LiLa3Mg2Ag3As6 (R3) by r2SCAN meta-GGA => density 5.85 g/cm^3, decomposition energy (negative if stable) 30 meV per atom, cohesive energy 3.83 eV atom⁻¹, N(E_F) 0.29 per eV per atom
V7Hg2 (I4/mmm, No. 139) by r2SCAN meta-GGA => magnetic moment per atom 0.00 Bohr magnetons per atom
La2LuZr4S10 (Cmcm) by r2SCAN meta-GGA => calculated energy band gap 0.00 eV
BaPt4Si2 (P4/mmm, No. 123) by r2SCAN meta-GGA => cell volume per atom 19.9 Å³/atom
K2TaNbO6 (R3) by HSE06 hybrid DFT => cell volume per atom 15.3 Å³/atom
InTe-II by r²SCAN+rVV10 => magnetic moment per atom 0.00 Bohr magnetons per atom
KGe3Si2 (C2/m, No. 12), Sn at infinite dilution by r2SCAN meta-GGA => solution energy of Sn 0.06 eV, tin solution energy E_sol at saturation 0.23 eV, change in crystal volume on incorporating a single tin impurity 10.2 Å^3
Sm3TaN4 (C2/c, No. 15) by r2SCAN meta-GGA (remark: 4f moments left out) => magnetic moment per atom 0.00 Bohr magnetons per atom
SrLa3Al4O12 (P4/mmm, No. 123) by r²SCANh => density 6.17 g/cm^3, decomposition energy (negative if stable) 42 meV per atom
Ba2CeO4 (Pbam, No. 55) by r2SCAN meta-GGA => magnetic moment per atom 0.00 Bohr magnetons per atom
Cu3Sc2AlO6 (C2/m, No. 12) by r2SCAN meta-GGA => magnetic moment per atom 0.00 Bohr magnetons per atom
NdAuS2 (R-3m, No. 166) by r²SCAN+rVV10 (remark: 4f levels left out) => calculated minimum direct energy gap 2.62 eV
MgBe3Te4 (Pmc2_1, No. 26) by r²SCAN+rVV10 => E_f -0.56 eV atom⁻¹
Pt2Sn (001) surface (P4/mmm, No. 123) by r²SCAN+rVV10 => specific surface energy 0.28 J m⁻²
Nb3IrB4 (Pmmm, No. 47) by r2SCAN meta-GGA => density 9.74 g/cm^3, decomposition energy (negative if stable) 52 meV per atom, cohesive energy 7.14 eV atom⁻¹, N(E_F) 0.49 per eV per atom
KIn3As2Se2 (I-4m2, No. 119) by r²SCAN+rVV10 => density 4.96 g/cm^3, decomposition energy (negative if stable) 33 meV per atom, cohesive energy 3.25 eV atom⁻¹
InGa3SeS3 (P63/mmc) by HSE06 hybrid DFT => calculated energy band gap 2.56 eV
TlInP2 (R3m) by HSE06 hybrid DFT => calculated minimum direct energy gap 0.26 eV, calculated electronic band gap E_g with SOC included 0.21 eV
Fe5Al4 (I4/mmm) by r2SCAN meta-GGA => density 5.53 g/cm^3, decomposition energy (negative if stable) 71 meV per atom, cohesive energy 4.36 eV atom⁻¹, N(E_F) 0.49 per eV per atom
CoRuP2 (P2_1/m, No. 11) by r2SCAN meta-GGA => cell volume per atom 12.5 Å³/atom
CdTeO4 (Pbcn, No. 60) by r2SCAN meta-GGA => E_f -1.19 eV atom⁻¹
SrAl2O4 (P2_1, No. 4) by r²SCANh => calculated energy band gap 5.80 eV; vs experimental value: band gap 6.5 eV
Pb8Cr7OsO32 (P1) by r2SCAN meta-GGA => E_f -1.68 eV atom⁻¹
Ru3SeS5 (P2_12_12_1, No. 19) by HSE06 hybrid DFT => calculated energy band gap 1.57 eV
MoPO4 (Cmcm, No. 63) by r2SCAN meta-GGA => K_0 102 GPa
Cd6InO8 (Fm-3m, No. 225) by r2SCAN meta-GGA => density 7.50 g/cm^3, decomposition energy (negative if stable) 92 meV per atom, cohesive energy 3.33 eV atom⁻¹, N(E_F) 0.53 per eV per atom
CuPdO2 (401) surface (Pmmm, No. 47) by RPBE => E_ads of COOH (RPBE) -1.12 eV
CaTa2O6 (P4_2/mnm, No. 136) by r2SCAN meta-GGA => magnetic moment per atom 0.00 Bohr magnetons per atom
PSeBr (10-1) surface (P2_1/c, No. 14) by the study of adsorption in HSE06+D4 (starting from r²SCAN+rVV10's structures) => energy of adsorption of CO from the D4-corrected HSE06 hybrid functional -0.13 eV
CaAg2SnO4 (C2/c, No. 15) by r²SCAN+rVV10 => cell volume per atom 14.9 Å³/atom
Ba20OTe19 (P-1, No. 2) by r2SCAN meta-GGA => E_f -2.12 eV atom⁻¹
Al2Si4O10(O2) (P-1, No. 2), interstitial Cl atom (Cl(i)) by the study of a defect (r²SCAN+rVV10, against HSE06's band edges) => defect formation energy E_f (E_F at midgap, most favorable chemical potentials) 1.46 eV, formation energy of interstitial Cl at mid-gap, referenced to elemental Cl 0.26 eV